DFT results

r²SCAN gives Co2B in I4/mcm a density of states within about 0.4 eV of the Fermi level of 0.692 states/eV per atom, a spin polarisation near the Fermi level of -61.17 % and a largest spin moment on one atom of 1.378 μB. As measured, it has an ordered moment of 0.764 μB (for Co, saturation magnetization).
LDA predicts that Sn-site Pb (PbSn) (site 2 of 5) in NaSn2 in C2/m (1 in 16) (remark: doubtful) has a density of states within about 0.4 eV of the Fermi level of 0.194 states/eV per atom.
r²SCAN gives ScNbSi in Fmmm a density of states within about 0.4 eV of the Fermi level of 0.538 states/eV per atom.
GGA-PBEsol predicts that Sn-site Li (LiSn) in Cd2SnSe3 in P-3m1 (1 in 4) has a density of states within about 0.4 eV of the Fermi level of 0.159 states/eV per atom.